Simulation summary

compound; space group; system; theory; remark; result; experiment
LiAgCl2; R-3m; -; PBE+D3; -; "elastic constant C11 35.64 GPa; elastic constant C12 11.25 GPa; elastic constant C13 14.80 GPa; elastic constant C33 130.4 GPa; elastic constant C44 -4.27 GPa"; -
Ta3N5 (tantalum(V) nitride); Imm2; (001) biaxial strain, ε = -3%; GLLB-SC; -; hole mass (harmonic mean over directions) 0.563 m_e; -
GaB5N6; P-62m; -; rev-vdW-DF2; -; hole mass (harmonic mean over directions) 0.923 m_e; -
BaFCl; P4/nmm; -; SevenNet-l3i5 (machine-learned potential); -; bulk modulus 38 GPa; bulk modulus = 45 GPa (powder, high-pressure X-ray diffraction)
Ga3AlP3As; Cm; +1% biaxial strain in the (001) plane; r²SCAN; doubtful; mean electron mass 0.14 electron masses; -
Ba2ZrTiO6; P4/mmm; -1.5% [110] uniaxial strain; PBE0; -; theoretical smallest direct gap 4.135 eV; -
Li2ZrWO6; P4/m; -; GGA-PBEsol; -; "elastic constant C33 471.1 GPa; elastic constant C44 54.86 GPa"; -
B2 RuTa; Pm-3m; -; GGA-PBEsol; -; "density of states within about 0.2 eV of the Fermi level 1.493 states/eV per atom; mean Fermi velocity 3.483 10⁵ m/s"; -
ZrPtGe2; Pmn21; (010) biaxial strain, ε = +1.2%; GGA-PBEsol; -; "longest distance from Zr to its first shell of neighbours 3.193 Å; strain normal to the (010) plane -1.506 %"; -
BaSrTi2O6 (BST50); Amm2; biaxially strained by +2.4% in the (001) plane, cell otherwise fixed; HSE06; -; theoretical smallest direct gap 3.859 eV; BaSrTi2O6 (alloy, Pm-3m): smallest direct gap = 3.96 eV (film, optical transmittance)
TiNiAl; Amm2; -; PET-OMat-S (machine-learned potential); -; volume 14.0 Å³ per atom; -
Ti3W3Al2C4; P-3m1; -; rev-vdW-DF2; -; volume 12.3 Å³ per atom; -
KTlCr2F6; Fm-3m; (001) biaxial strain, ε = +2%; GGA-PBEsol; -; net moment 0.80 μB per atom; -
AgInS2 (silver indium sulfide); Aem2; -; PET-OMAD-S (machine-learned potential); -; volume 24.0 Å³ per atom; AgInS2 (R-3m): volume = 19.76 Å³/atom (diffraction)
Ge3SnO8; P2/m; -; SevenNet-0 (machine-learned potential); -; volume 10.4 Å³ per atom; -
MgCd2SnO4; Amm2; [010] axis strained by +2%, remaining dimensions unchanged; MACE-MPA-0+D3(BJ) (machine-learned potential); doubtful: it relaxed to a cell whose proportions differ from the given one's by over 8%; "energy relative to the unstrained cell 1.562 meV/atom; uniaxial stress, positive in tension 1.694 GPa"; -
La2LuAlO6; R3; -; r²SCAN; -; "lattice constant a 5.635 Å; lattice constant c 15.14 Å; density 6.888 g/cm³; mean distance to the nearest neighbour 2.064 Å"; -
Sn6C5Ge; P3m1; -; rev-vdW-DF2; -; "density 6.484 g/cm³; mean distance to the nearest neighbour 2.240 Å; lattice constant a 3.644 Å; lattice constant c 18.82 Å; mean distance from the Sn site to its first shell of neighbours 2.217 Å"; -
1T-SnSe2; P-3m1; +1.8% shear strain between [1-100] and [0001]; r2SCAN+D3(BJ); -; lowest optical phonon at the zone centre (negative if imaginary) 122.3 cm⁻¹; -
VTiCN; R3m; -0.5% [0001] uniaxial strain; GFN1-xTB (tight binding); -; "energy relative to the unstrained cell 0.213 meV/atom; uniaxial stress, positive in tension -1.359 GPa"; -
MoSSe; P3m1; at the lattice parameters of HfSSe; rev-vdW-DF2; doubtful; density of states within about 0.2 eV of the Fermi level 0.641 states/eV per atom; -
CaPtGa; Pnma; -1% uniaxial strain along [100]; r²SCAN; -; "density of states within about 0.4 eV of the Fermi level 0.504 states/eV per atom; energy relative to the unstrained cell 0.464 meV/atom; uniaxial stress, positive in tension -0.827 GPa"; -
TiW; Cmmm; (010) biaxial strain, ε = -0.8%; GGA-PBE; without LO-TO splitting; top optical phonon 237 cm⁻¹; -
VTaNbC3; P3m1; -; MACE-MPA-0 (machine-learned potential); -; bulk modulus 317 GPa; -